1. Ca4ZnO5 (I4/mmm): rigid-ion Morse (force field) lowest Γ-point phonon frequency excluding acoustic modes (imaginary reported as negative) -180.4 cm^-1
2. Sn2SSe, sheet: HSE03 (remark: doubtful: the k-points may have missed a band edge, or a crossing of bands) ionization potential 4.43 eV
3. pseudobrookite magnesium dititanate, (001) in-plane biaxial strain of +2%: rigid-ion Morse (force field) atomic volume 12.0 Å^3/atom [lab value: unstrained MgTi2O5 (Cmcm): volume = 11.37 Å³/atom (diffraction)]
4. MgGeTi2O6 (R3, No. 146): GGA-PBE unit-cell edge length a 5.198 angstrom, c-axis length 14.44 angstrom, density 4.254 g/cm3, mean NN distance 1.944 angstrom
5. Hf3W3Al2C4 (P3m1, No. 156): GGA-PBEsol N(E) within ~0.4 eV of E_F 0.373 states/eV per atom
6. SnPtTe4 (P-3m1, No. 164): optB88-vdW enthalpy of formation -0.21 eV atom⁻¹
7. ordered Sn0.5Ge0.5 (I-4m2, No. 119), +2% [110] uniaxial strain, lateral dimensions fixed: GFN1-xTB (tight binding) E_strained − E_unstrained 4.089 meV per atom, tension-positive uniaxial stress 3.113 GPa
8. HfTi3O8 (C222), +3% biaxial strain in the (010) plane: GGA-PBEsol atomic volume 12.3 Å^3/atom